Formula, Space group, System, Method, Remark, Result, expt.
Lu2S3, Pnma, -, HSE06+D3(BJ), -, calculated direct band gap 1.449 eV; median energy of optical transitions 6.269 eV, -
In2WO6, I-42m, -, DFT-LDA, -, calculated direct band gap 2.549 eV, -
orthorhombic C4H16Cl6N2Pt, "Immm, no. 71", -, evGW@r2SCAN, -, calculated direct band gap 5.903 eV, -
orthorhombic GeH3Cl, "Cmc21, no. 36", at 1 GPa, GLLB-SC, -, calculated direct band gap 7.782 eV, -
tetragonal zinc gallium aluminum sulfide ZnGaAlS4, "I-4, no. 82", "+2.4% biaxial strain in the (001) plane, other dimensions held", HSE06@PBE, -, calculated direct band gap 3.788 eV, -
orthorhombic Ge2N2O, "Cmc21, no. 36", -0.75% uniaxial strain along [100], GGA-PBEsol, -, calculated direct band gap 2.911 eV, -
monoclinic C2H5N3O3, "Cc, no. 9", at 1 GPa, HSE06+D3(BJ), -, calculated direct band gap 4.808 eV, -
rhombohedral Sn3Ge2SiN8, "R3m, no. 160", +0.5% uniaxial strain along [1-100], HSE06 hybrid DFT, -, calculated direct band gap 2.008 eV; harmonic mean of the directional hole effective masses 0.646 m0; strain energy Es 0.308 meV atom⁻¹; applied uniaxial stress (σ > 0 for tension) 1.943 GPa, -
Mg2SiGeO6, P1, -0.75% uniaxial strain along [001], GGA-PBEsol, doubtful: it relaxed to a cell whose proportions differ from the given one's by over 8%, calculated direct band gap 0.624 eV, -
monoclinic Zr3PtS2Se6, "P2/m, no. 10", -, HSE06+D3, -, calculated direct band gap 0.794 eV, -
monoclinic C3H9Br2IS, "C2/c, no. 15", -, HSE06 hybrid DFT, -, calculated direct band gap 3.532 eV, -
monoclinic lanthanum gold indium oxide LaAu2InO4, "C2/m, no. 12", -, GW (G0W0@r2SCAN), -, calculated direct band gap 2.787 eV, -
monoclinic lead cadmium selenide PbCd2Se3, "P21/m, no. 11", -, M06-SX, -, calculated direct band gap 1.674 eV, -
trigonal sodium scandium selenide NaScSe2, "P3m1, no. 156", -, GGA-PBEsol, -, calculated direct band gap 1.976 eV, -
monoclinic strontium tin oxide Sr2SnO4, "P21/c, no. 14", +1.6% uniaxial strain along [010], r2SCAN+rVV10, -, calculated direct band gap 2.952 eV, "unstrained Sr2SnO4 (Cmce): optical gap 4.6 eV (roughly, at an unstated temperature, by optical absorption)"
hexagonal tungsten molybdenum selenide W2MoSe6, "P-6m2, no. 187", +1.5% biaxial strain in the (0001) plane, evGW0@r2SCAN, -, calculated direct band gap 1.895 eV, -
monoclinic Hg2Zn6SeSTe6, "Cm, no. 8", -, PBEsol0, -, calculated direct band gap 1.495 eV, -
hexagonal BaHOI, "P63mc, no. 186", -, DD-PBE0, -, calculated direct band gap 5.942 eV, -
rhombohedral gallium indium nitride Ga4In3N7, "R3m, no. 160", -, r2SCAN+SOC, -, calculated direct band gap 0.554 eV, -
monoclinic cadmium mercury zinc sulfide Cd2Hg3ZnS6, "Cm, no. 8", at 4 GPa, GGA-PBEsol, -, calculated direct band gap 0.331 eV, -
monoclinic Cd6SnS3Se4, "Cm, no. 8", on the lattice of Pb6SnS3Se4, HSE06 hybrid DFT, -, calculated direct band gap 1.736 eV, -
Hf3S5Se, Cm, +1.5% shear strain between [010] and [100], HLE17, -, calculated direct band gap 1.446 eV, "unstrained Hf3S5Se (alloy, P-3m1): band gap 1.73 eV (300 K, optical absorption edge)"
triclinic Mg2Cd4Se5S, "P1, no. 1", -, vdW-DF, -, calculated direct band gap 1.460 eV, -
orthorhombic Mg2CdS2Te, "Cmc21, no. 36", +3% biaxial strain in the (001) plane, HSE06 hybrid DFT, -, calculated direct band gap 2.952 eV; strain energy Es 11.79 meV atom⁻¹; avg. in-plane stress (+ = tension) 2.386 GPa, -
hexagonal indium aluminum sulfide InAl3S4, "P63mc, no. 186", -, B1WC, -, calculated direct band gap 3.115 eV; median energy of optical transitions 6.692 eV, -
W4TeS7, R3m, -, r2SCAN0, -, calculated direct band gap 2.875 eV, -
rhombohedral SnB2TiO6, "R-3, no. 148", -, HSE06 hybrid DFT, -, calculated direct band gap 3.208 eV, -
cubic zirconium titanium oxide Zr3TiO8, "P-43m, no. 215", -1.2% biaxial strain in the (001) plane, DD-r2SCANH, -, calculated direct band gap 5.613 eV, -
Mg3P2, C2/m, -1.6% biaxial strain in the (001) plane, HSE06 hybrid DFT, -, calculated direct band gap 2.630 eV; strain energy Es 4.404 meV atom⁻¹; avg. in-plane stress (+ = tension) -2.274 GPa, unstrained Mg3P2 (Ia-3): band gap 1.6 eV (approximate value)
tetragonal barium cadmium fluoride Ba2CdF6, "I4/mmm, no. 139", on the lattice of Ba2MgF6, HSE06 hybrid DFT, -, calculated direct band gap 7.677 eV, -
monoclinic aluminum tin oxide Al2Sn2O7, "C2/c, no. 15", -, r2SCAN meta-GGA, -, calculated direct band gap 2.828 eV, -
monoclinic C3H9ClGe, "P21/m, no. 11", on the lattice of C3H9ClSi, SCAN, -, calculated direct band gap 5.944 eV, -